Calculated properties

| Compound | Space group | Case | Functional | Remark | Result | experiment |
|---|---|---|---|---|---|---|
| TiMo | Cmmm | - | optB88-vdW | - | density of states within about 0.2 eV of the Fermi level 1.186 states/eV per atom; mean Fermi velocity 4.468 10⁵ m/s | - |
| WMo4 | R-3m | - | GGA-PBE | - | formation energy 0.4 eV per atom | - |
| Fe2InP | P21 | - | GGA-PBEsol | - | density of states within about 0.2 eV of the Fermi level 0.695 states/eV per atom; spin polarisation near the Fermi level -58.38 %; largest spin moment on one atom 1.443 μB | - |
| SnSi5Ge6 | Pmm2 | +1.5% uniaxial strain parallel to [010] | GGA-PBEsol | - | energy relative to the unstrained cell 2.035 meV/atom; uniaxial stress, positive in tension 1.914 GPa | - |
| wurtzite zinc(II) sulfide | - | ε_biax = +2% in the (0001) plane, all other strains zero | SevenNet-0 (machine-learned potential) | - | energy relative to the unstrained cell 8.146 meV/atom; mean in-plane stress, positive in tension 3.077 GPa | - |
| Ti2PdZn | P4/mmm | - | GGA-PBE | - | formation energy -0.3 eV per atom | - |
| AlInGa2S6 | R3 | +3% uniaxial strain along [11-20], other dimensions held | PBE+D3 | - | mean electron effective mass 0.08 electron masses | - |
| BaAl4 | I4/mmm | (001) plane strained biaxially by +4.5% | SevenNet-l3i5 (machine-learned potential) | - | volume 25 Å³ per atom | - |
| HgAs2O6 | P-31m | - | GW (G0W0 from PBE) | - | calculated smallest direct gap 2.963 eV | - |
| TaMo2N3 | P-6m2 | - | PET-OMat-S (machine-learned potential) | without LO-TO splitting | highest zone-center phonon frequency 581 cm⁻¹ | - |
| Cd2ZnS3 | P3m1 | - | DFT-LDA | - | bulk modulus 69 GPa | - |
| scandium(III) oxide | C2/m | -3.6% uniaxial strain parallel to [001] | PET-OMat-S (machine-learned potential) | - | energy relative to the unstrained cell 10.12 meV/atom; uniaxial stress, positive in tension -7.123 GPa | - |
| SnWO5 | Pm | - | GGA-PBE | - | lowest optical phonon at the zone centre (negative if imaginary) -115.9 cm⁻¹ | - |
| MgCd2Te3 | P3m1 | - | DFT-LDA | - | volume 33 Å³ per atom | - |
| CoPd2Ni3 | C2 | -1% uniaxial strain parallel to [001] | MACE-MPA-0 (machine-learned potential) | - | volume 13 Å³ per atom | - |
| CoNi3Si8 | Pm-3m | - | GGA-PBE | - | volume 13 Å³ per atom | - |
| CoPd2Pt | Cm | - | TPSS | - | net magnetic moment 0.7 μB per atom | - |
| SnSi4C5 | Cm | - | PET-MAD-S 1.6 (machine-learned potential) | - | volume 11 Å³ per atom | - |
| CdZnF4 | - | two-dimensional (2D) nanosheet, +1.2% uniaxial strain along the shortest lattice vector | HSE06@PBE | - | calculated smallest direct gap 6.361 eV | - |
| Li2LuBiS4 | C2/m | - | SevenNet-l3i5+D3(BJ) (machine-learned potential) | - | volume 20 Å³ per atom | - |
| hafnium orthosilicate | P-4m2 | - | GW (G0W0 from PBE) | - | calculated smallest direct gap 3.677 eV | - |
| YGaSc2Al2N6 | C2 | external pressure of 6 GPa | GGA-PBE | - | calculated smallest direct gap 1.841 eV | - |
| MnCoNi2 | Pmmm | - | GGA-PBE | - | density of states within about 0.4 eV of the Fermi level 1.258 states/eV per atom; largest spin moment on one atom 3.093 μB | - |
| Mg2Sn2STe3 | Pmmm | ε_biax = +4.5% in the (001) plane, all other strains zero | GGA-PBEsol | - | density of states within about 0.2 eV of the Fermi level 0.084 states/eV per atom; energy relative to the unstrained cell 36.17 meV/atom; mean in-plane stress, positive in tension 4.378 GPa | - |
| GaS | - | sheet | r2SCAN meta-GGA | - | ionization potential 6.4 eV | - |
| ZrWN2 | P-6 | - | LAK | - | density of states within about 0.4 eV of the Fermi level 0.148 states/eV per atom | - |
| α-Ga2O3 | R-3c | -2% uniaxial strain along [0001] | GGA-PBEsol | - | mean electron effective mass 0.23 electron masses | Ga2O3 (alpha (corundum, rhombohedral), R-3c): electron mass = 0.316 m_e (film, along c, infrared ellipsometry) |
| SnGeO4 | Cmmm | (010) plane strained biaxially by +1.5% | CHGNet 0.3.0 (machine-learned potential) | - | energy relative to the unstrained cell 7.668 meV/atom; mean in-plane stress, positive in tension 6.768 GPa | - |
| PtZrP2 | P4/nmm | - | GGA-PBE | - | lowest optical phonon at the zone centre (negative if imaginary) -93.54 cm⁻¹ | - |
| hafnium zirconate | P21/c | - | PET-OMAD-S (machine-learned potential) | - | volume 13 Å³ per atom | - |
| 211 MAX phase Nb2CAl | - | - | GGA-PBEsol | - | formation energy -0.6 eV per atom | - |
| InAl3P2As2 | Pm | - | GW (G0W0 from PBE) | - | calculated band gap 1.7 eV | - |